First-principles data

Al4CuPt [R-3m, #166] was studied in PET-OMAD-S (machine-learned potential), where its elastic constant C44 equals 39.74 GPa, its Poisson's ratio (Hill average) equals 0.321, its longitudinal speed of sound in a polycrystal equals 5.167 km/s, its transverse speed of sound in a polycrystal equals 2.655 km/s and its elastic Debye temperature equals 348.4 K.
hexagonal close-packed lutetium was studied in PBE+SOC, where its density of states within about 0.2 eV of the Fermi level equals 1.738 states/eV per atom and its mean Fermi velocity equals 2.824 10⁵ m/s.
Within r2SCAN+rVV10, AlB5N6 [P-62m] (remark: doubtful: the cell and its end members may not have kept one structure) is found to have an energy of mixing from BN and AlN in the P-6m2 structure of 163.2 meV/atom.
A sheet of NbSe2 [R-3m] (4 layers) was studied in PBE+D3(BJ), where its work function equals 5.0 eV. Experiment gives NbSe2 (P63/mmc) a work function of 5.9 eV.
Within SCAN, MoWSi4 [Cmmm] (remark: doubtful) is found to have a density of states within about 0.2 eV of the Fermi level of 0.064 states/eV per atom.
AlGaInAs3 [P3m1, #156] was studied in PET-OMat-S (machine-learned potential), where its elastic constant C44 equals 29.12 GPa, its Poisson's ratio (Hill average) equals 0.258 and its Vickers hardness (empirical estimate) equals 4.927 GPa.
PbSiCTe [R3m, #160] was studied in r2SCAN+rVV10, where its theoretical smallest direct gap equals 0.700 eV.
Within DFT (PBEsol), neutral Vac_Nb (site 2 of 2) in VNb4S8 [P6_3/mmc, #194] (26 atoms/cell) (remark: doubtful) is found to have a density of states within about 0.4 eV of the Fermi level of 0.478 states/eV per atom and a spin polarisation near the Fermi level of 32.05 %.
The (001) surface of monoclinic ZrO2 [P21/c] (7.8 Å film) was studied in PBE0@PBE, where its ionization potential equals 8.7 eV.
Within DFT (PBE), the (110) FeCrNb2 surface [P4/mmm, #123] (t_film = 8.6 Å) is found to have a density of states within about 0.2 eV of the Fermi level of 0.878 states/eV per atom, a spin polarisation near the Fermi level of -19.34 % and a largest spin moment on one atom of 1.282 μB.
Within DFT (PBE), Cl_S in a sheet of tungsten disulfide (in-plane εxx = εyy = -2%, 1/24 substitution) is found to have a theoretical widest gap near the Fermi level of 1.633 eV and a theoretical gap between filled and empty levels of 0.000 eV.
As_S (next to 3 Mo) in MoNbS2Se2 [P3m1, #156] (-0.8% biaxial strain in the (0001) plane, 1/8 doping) was studied in PET-OMAD-S (machine-learned potential) (remark: doubtful: it includes the strain energy of another functional's geometry), where its substitution energy equals 1.5 eV.
Within optB88-vdW, the (100) surface of LaRhSi3 [I4mm] (6.4 Å film) (remark: doubtful) is found to have a density of states within about 0.2 eV of the Fermi level of 0.422 states/eV per atom.
Within r2SCAN+D3(BJ), a neutral Ge-on-Si antisite in Ge3Si3N8 [P-6] (28-atom cell) is found to have a theoretical widest gap near the Fermi level of 3.410 eV and a theoretical gap between filled and empty levels of 3.410 eV.
the (11-20) wurtzite cadmium sulfide surface (t_film = 10.3 Å) was studied in DFT (PBEsol), where its electron affinity equals 4.3 eV. When CdS (P63mc) is measured, the electron affinity is 432 kJ/mol (300 K).
Within r2SCAN+D4, neutral Al_As (site 2 of 2) in Al4SbAs3 [P-42m, #111] (biaxial ε∥ = +1.5% on (001), 64 atoms/cell) is found to have a largest spin moment on one atom of 0.250 μB.